Simulation summary

At the PBE+D3(BJ) level, antimony sulfobromide in Pnma (-1% biaxial strain in the (010) plane) shows a mean atomic volume of 25.7 Å^3/atom. Experiment gives unstrained SbSBr (Pnma) a volume of 26.18 Å³/atom (diffraction).
At the PBE level, SnGe10Si in Pm (+1.5% shear strain between [001] and [010]) shows a theoretical E_gap of 0.00 eV.
According to SevenNet-l3i5 (machine-learned potential), LiAg3 in I4/mmm has a mean atomic volume of 17.3 Å^3/atom.
At the PBEsol level, Mo2Cu in P-3m1 shows a mean atomic volume of 14.4 Å^3/atom.
According to rev-vdW-DF2, MgAgCu in Imma has an average DOS within approximately ±0.2 eV of the Fermi level of 0.385 states/eV per atom.
At the r2SCAN level, Ni4GeSi3 in Pm (+2% uniaxial strain along [010], other dimensions held) shows a theoretical E_gap of 0.00 eV.
According to PBE, Ni4SiGe3 in Pm (+2.4% biaxial strain in the (010) plane, other dimensions held) has a mean nearest-neighbor separation of 2.368 Å, a min. Si–1NN distance of 2.304 Å and a longest Si–X distance (X = first-shell neighbor) of 2.494 Å.
According to PBEsol, Li2ClBr in P3m1 has a cell parameter a of 4.008 Å, a cell length c of 6.403 Å, a theoretical density of 2.409 g cm⁻³, a mean nearest-neighbor separation of 2.390 Å, a min. Cl–1NN distance of 2.342 Å and a longest Cl–X distance (X = first-shell neighbor) of 2.401 Å.
At the PET-MAD-S 1.6 (machine-learned potential) level, HfWNbC3 in P-3m1 (at 15 GPa) shows a mean atomic volume of 10.7 Å^3/atom.
At the RPBE level, a sheet of ZrMo2O8 shows a conduction band minimum below the vacuum level of 5.50 eV.
At the PET-OMAD-S (machine-learned potential) level, TaRuAgAl in F-43m shows a mean atomic volume of 15.4 Å^3/atom.
According to HSE06@PBE, SiGe3C4 in P-43m (+3% biaxial strain in the (111) plane) has a theoretical E_gap of 2.30 eV.
At the PBE level, Sr3Mg3N4 in P2/m shows a theoretical E_gap of 0.00 eV.
According to WC, B2 CoGa in Pm-3m has an average DOS within approximately ±0.2 eV of the Fermi level of 0.717 states/eV per atom and a mean carrier speed at the Fermi energy of 2.615 10⁵ m/s.
According to PBEsol, BaPbTi2O6 in I4mm has a cell parameter a of 5.555 Å, a cell length c of 8.225 Å, a theoretical density of 7.016 g cm⁻³, a mean nearest-neighbor separation of 2.042 Å, a min. Ba–1NN distance of 2.752 Å and a longest Ba–X distance (X = first-shell neighbor) of 2.943 Å.
According to PBEsol, an atomically thin sheet of GeTaVS6 (+6% uniaxial strain in its plane, at right angles to a shortest lattice vector, other dimensions held) has an ionization energy of 5.69 eV.